vdW-DF3-opt2 gives BaTeO₃ (P2₁/m, monoclinic) a magnetic moment of 0.00 μB per atom.
HSE06 with PBE spin-orbit shift and PBE potential alignment predicts that CdS on Ga3InAs4 at +0.8% strain, anion first (remark: positive if it keeps its carrier in the second material) has a valence band offset of 1.06 eV and a conduction band offset of 0.331 eV.
r²SCAN+rVV10 gives Cd(OH)2·2H2O (C2/m) a volume of 8.1 Å³ per atom.
r²SCAN+rVV10 gives HfBeBi (Cmcm, orthorhombic) a density of 10.56 g/cm³, a cohesive energy of 4.66 eV/atom and a states at Fermi level of 0.318 per eV per atom.
Experimentally, ZnGeN2 (Pna21) has a band gap of 3.4 eV (beta-NaFeO2-type orthorhombic, powder, UV-vis diffuse reflectance). HSE06+D3 predicts that orthorhombic ZnGeN2 (Pna21) has a computed band gap of 3.44 eV.
VASP (PBEsol with hybrid band edges) predicts that WS2 with 20% MoS2, doped with 10^16.8 cm⁻³ Nb, grown at 800 °C with anion share 0.6 and 10^−4 bar of hydrogen, annealed at 675 °C (remark: hydrogen from H2 or its compound with the anion, whichever gives it the lower chemical potential) has a log10 of the holes per cm³ of 16.21 and a supersaturation of -1.31 eV.
r²SCAN+rVV10 gives NaZn3AlS5 (Pmn21) a volume of 20.2 Å³ per atom.
GGA-PBE predicts that Pa₃Ta (Pm3̄m, cubic) has a formation energy of 0.22 eV per atom.
r²SCAN gives KVO₂(SeO₃) (P2₁/c, monoclinic) an electron self-trapping energy of 1.08 eV, a depth of the self-trapped electron's level of 2.32 eV and a depth of the level of an electron self-trapped on V of 2.32 eV.
r²SCAN gives Ca₂AgGa (Amm2, orthorhombic) a magnetic moment of 0.00 μB per atom.
r²SCAN gives the tetragonal YOF (201) surface a surface energy of 0.97 J/m².
r²SCAN+rVV10 gives the BaAlSi (101̄2) surface (P6₃/mmc, hexagonal) a surface energy of 0.80 J/m².
r²SCAN+D4 predicts that Zn₃SbI₃ (Amm2, orthorhombic) has a formation energy of -0.46 eV per atom.
In experiments on ZnSiAs2 (I-42d), the band gap is 1.74 eV (chalcopyrite, 300 K). HSE06 gives chalcopyrite ZnSiAs₂ (I4̄2d, tetragonal) a computed band gap of 1.77 eV.
When Na3DyCl6 (P21/c) is measured, the volume is 25.48 Å³/atom (293 K, diffraction). r²SCAN+rVV10 predicts that Na3DyCl6 (P21/c) has a volume of 24.2 Å³ per atom.
r²SCAN predicts that CaPd₅ (P6/mmm, hexagonal) has a magnetic moment of 0.00 μB per atom.
r²SCAN predicts that Tm₃Co₁₁B₄ (P6/mmm, hexagonal) has a density of 9.58 g/cm³, an energy above competing phases of 29 meV/atom and a states at Fermi level of 0.63 per eV per atom.
r²SCAN predicts that PaPt₂Sn (Fm3̄m, cubic) has a density of 15.21 g/cm³, an energy above competing phases of 113 meV/atom, a cohesive energy of 6.05 eV/atom and a states at Fermi level of 1.02 per eV per atom.
r²SCAN+rVV10 predicts that Cu₂TiF₆ (P3̄1m, trigonal) has a density-of-states mass of the electrons of 15.38 mₑ, an electron mass in the lightest direction of 6.82 mₑ, an electron mass in the heaviest direction of 15.23 mₑ, an electrons' distance to the next band at their edge of 0.14 eV, a density-of-states mass of the holes of 39.11 mₑ and a hole mass in the lightest direction of 14.20 mₑ.
r²SCAN+rVV10 predicts that CaPt₃S₄ (Pm3̄n, cubic) has a volume of 18.0 Å³ per atom.
HSE06 defect energies in mass action predicts that a solid solution of 40 mol% MoS₂ in MoSe₂, Ta-doped at a level of 10^20.7 cm⁻³, grown under hydrogen (10^−4 bar, 1100 °C, anion share 0.3) and thermally annealed at 675 °C (remark: hydrogen from H2 or its compound with the anion, whichever gives it the lower chemical potential) has a log10 of the holes per cm³ of 20.70, a log10 of the solubility per cm³ of 20.88 and a supersaturation of -0.130 eV.
r²SCAN predicts that L10 PtZn has a density of 15.29 g/cm³, a cohesive energy of 4.21 eV/atom and a states at Fermi level of 0.21 per eV per atom.
r²SCAN gives the (100) surface of Sc3ZnO (Pm-3m) a surface energy of 1.38 J/m².
HSE06 gives ScZrN2 (R-3m) a computed band gap of 0.00 eV.